First-principles data

1. WAu4 [I4/m], uniaxial strain ∥ [100]: +2%: DFT-r2SCAN lattice constant c 4.142 Å, density 18.90 g/cm³, mean distance to the nearest neighbour 2.824 Å, shortest distance from W to its first shell of neighbours 2.840 Å, longest distance from W to its first shell of neighbours 2.903 Å, mean transverse strain -0.872 %
2. CS2 [Cmce], -1.6% biaxial strain parallel to (001): HSE06+D3 (remark: doubtful: two programs disagree under rVV10) lattice constant c 9.856 Å; vs measured: CS2 (Cmce): a = 6.344, b = 5.524, c = 8.997 Å (single crystal, 143 K, single-crystal X-ray diffraction, on the paper's own axes)
3. CaZnBiSb [I4/mmm], +0.5% biaxial strain in the (100) plane: DFT-r2SCAN lattice constant c 22.11 Å, density 6.676 g/cm³, mean distance to the nearest neighbour 3.012 Å, shortest distance from Sb to its first shell of neighbours 2.775 Å, longest distance from Sb to its first shell of neighbours 2.788 Å, strain normal to the (100) plane -0.314 %
4. ZrCo6P4 [P-6m2], +2.4% biaxial strain parallel to (10-10): DFT-r2SCAN lattice constant c 3.531 Å, density 7.404 g/cm³, mean distance to the nearest neighbour 2.233 Å, shortest distance from P to its first shell of neighbours 2.145 Å, longest distance from P to its first shell of neighbours 2.377 Å, strain normal to the (10-10) plane -1.813 %
5. paramelaconite (Cu4O3), uniaxial strain ∥ [100]: -1.5%: DFT-r2SCAN lattice constant c 9.914 Å, density 6.100 g/cm³, mean distance to the nearest neighbour 1.858 Å, shortest distance from Cu to its first shell of neighbours 1.825 Å, longest distance from Cu to its first shell of neighbours 1.978 Å, mean transverse strain 0.374 %; vs measured: unstrained Cu4O3 (I41/amd): a = 5.837, c = 9.932 Å (diffraction); unstrained Cu4O3 (paramelaconite, tetragonal, I41/amd): density 6.04 g/cm³
6. C6H6N2O2 [Pna21]: HSE06+D3 (remark: doubtful: two programs disagree under rVV10) lattice constant c 3.790 Å; vs measured: a = 13.467, b = 11.722, c = 3.737 Å (100 K, diffraction, on the paper's own axes)
7. GdMnSi [P4/nmm], -0.5% biaxial strain parallel to (100): DFT-PBEsol lattice constant c 7.020 Å, density 7.455 g/cm³, mean distance to the nearest neighbour 2.565 Å, shortest distance from Si to its first shell of neighbours 2.390 Å, longest distance from Si to its first shell of neighbours 2.397 Å, strain normal to the (100) plane 0.502 %; vs measured: unstrained GdMnSi (P4/nmm): a = 4.016, c = 7.16 Å (polycrystal, powder X-ray diffraction)
8. ZrVCu2Ga4 [P4mm], +1.5% uniaxial strain along [100]: DFT-r2SCAN lattice constant c 8.372 Å, density 7.461 g/cm³, mean distance to the nearest neighbour 2.598 Å, shortest distance from V to its first shell of neighbours 2.624 Å, longest distance from V to its first shell of neighbours 2.813 Å, mean transverse strain -0.456 %
9. LaRhNiSnSb [P4/nmm], -3% biaxial strain parallel to (100): DFT-r2SCAN lattice constant c 10.18 Å, density 8.998 g/cm³, mean distance to the nearest neighbour 2.646 Å, shortest distance from La to its first shell of neighbours 3.276 Å, longest distance from La to its first shell of neighbours 3.455 Å, strain normal to the (100) plane 2.681 %
10. WTlF6 [R-3]: DFT-PBEsol (remark: doubtful) lattice constant c 16.19 Å
11. SnGe2SiSe8 [P-4], +1% biaxial strain parallel to (100): DFT-HSE06 lattice constant c 9.767 Å, density 4.307 g/cm³, mean distance to the nearest neighbour 2.344 Å, shortest distance from Ge to its first shell of neighbours 2.358 Å, longest distance from Ge to its first shell of neighbours 2.385 Å, strain normal to the (100) plane -0.488 %
12. AgAuCdSiS4 [I-4]: DFT-r2SCAN (remark: doubtful) lattice constant c 11.36 Å
13. HfVAg [P4/nmm]: DFT-r2SCAN (remark: doubtful) lattice constant c 9.723 Å
14. Ba2TcSe4 [I4/mmm], -1.2% biaxial strain parallel to (100): DFT-r2SCAN lattice constant c 16.57 Å, density 5.882 g/cm³, mean distance to the nearest neighbour 2.709 Å, shortest distance from Tc to its first shell of neighbours 2.394 Å, longest distance from Tc to its first shell of neighbours 2.694 Å, strain normal to the (100) plane 1.098 %
15. alpha-HgS: r²SCAN+D3(BJ) lattice constant c 9.557 Å, density 7.998 g/cm³, mean distance to the nearest neighbour 2.388 Å, shortest distance from Hg to another atom 2.388 Å; vs measured: a = 4.149, c = 9.495 Å (cinnabar, 298 K, X-ray diffraction), density 8.17 g/cm³ (red, hexagonal, 298 K)
16. Y2CoNi4Si3 [P-4m2], +1% uniaxial strain along [100]: DFT-r2SCAN lattice constant c 9.444 Å, density 6.249 g/cm³, mean distance to the nearest neighbour 2.449 Å, shortest distance from Y to its first shell of neighbours 3.021 Å, longest distance from Y to its first shell of neighbours 3.100 Å, mean transverse strain -0.267 %